Computed values

We ran r2SCAN on LaLu₅Os₂Rh₂ (space group P4/mmm, tetragonal) and found that its magnetization M is 0.00 μB/atom.

We ran r2SCAN+rVV10 on zinc-blende CaTe (spin-restricted) and found that its calculated smallest valence-to-conduction band separation at the same k-point is 3.44 eV.

When CuGaS2 (I-42d) is measured, the band gap is 2.46 eV (single crystal, 110 K, direct, A transition, E parallel c, stoichiometric yellow crystal, reflection). When CuAu-type CuGaS₂ (spin-restricted) is calculated with HSE06, the calculated E_gap is 1.74 eV.

When Sr₂Pd₃Ag (space group P6₃/mmc, hexagonal) is calculated with isotropic Eliashberg theory in PBEsol, the isotropic Eliashberg Tc is 0.0 K.

We ran r2SCAN on NaZn₂GaO₄ (space group I4̄2m, tetragonal) and found that its V/N is 12.2 Å3/atom.

We ran r2SCAN+rVV10 on Ra2CaCl6 (space group Immm) and found that its E_form is -2.86 eV/atom.

When NbOsSn (space group F4̄3m, cubic) is calculated with PBEsol, at 300 K with vibrations, the V(300 K) from PBEsol including phonons is 19.89 Å3/atom.

We ran PET-MAD, harmonic (on a structure that the potential relaxed and DFT didn't) on Tl₂BaTe₂ (space group P3̄m1, trigonal) (element: Ba) and found that its MLIP-predicted lowest ω_opt(Γ) (< 0 if imaginary) is 32 cm⁻¹, its highest zone-centre mode wavenumber from an ML force field neglecting LO/TO splitting is 115 cm⁻¹, its phonon ω_min over cell-doubling q (ML potential, < 0 if imaginary) is 12 cm⁻¹, its largest imaginary phonon frequency from a machine-learning potential (given as negative, 0 if none) is 0 cm⁻¹, its MLIP maximum phonon frequency is 138 cm⁻¹ and its ⟨ωph⟩ (ML potential) is 66 cm⁻¹.

When ThSnPo (space group I4/mmm, tetragonal) is calculated with r2SCAN, the electrical resistivity due to phonon scattering at 300 K in the direction of highest conductivity, calculated with r²SCAN is 20.87 uOhm cm.

When LaNiHg2 (space group Cmcm) is calculated with a learned potential, harmonic, on a structure that the potential relaxed and DFT didn't, the MLIP-predicted lowest ω_opt(Γ) (< 0 if imaginary) is 62 cm⁻¹, the highest zone-centre mode wavenumber from an ML force field neglecting LO/TO splitting is 165 cm⁻¹, the phonon ω_min over cell-doubling q (ML potential, < 0 if imaginary) is 38 cm⁻¹, the largest imaginary phonon frequency from a machine-learning potential (given as negative, 0 if none) is 0 cm⁻¹, the MLIP maximum phonon frequency is 168 cm⁻¹ and the ⟨ωph⟩ (ML potential) is 100 cm⁻¹.

When Sr₂Pd₂Cd (space group Immm, orthorhombic) is calculated with phonons alone in r2SCAN, at 300 K, the electronic mean free path ℓ at T = 300 K calculated with r²SCAN is 14.5 nm.

We ran r2SCAN, for the best-conducting or the mean polarisation on Mg₆Ti₂SiC (space group P3m1, trigonal) and found that its lowest plasmon energy for the electric field along the most conductive direction or averaged over directions is 13.10 eV.

We ran r2SCAN on HoAgSiO4 (space group Pnma) and found that its bulk modulus B0 is 133 GPa.

We ran r2SCAN on LiCuGa₂ (space group Fm3̄m, cubic) and found that its magnetization M is 0.00 μB/atom.

We ran r2SCAN+rVV10 on CsRbI₃ (space group Cm, monoclinic) and found that its V/N is 51.2 Å3/atom.

As measured, CaMoO4 (I41/a) has a band gap of 4.76 eV (single crystal, optical absorption edge). We ran HSE06 on scheelite-type CaMoO4 (space group I41/a) and found that its calculated E_gap is 4.86 eV.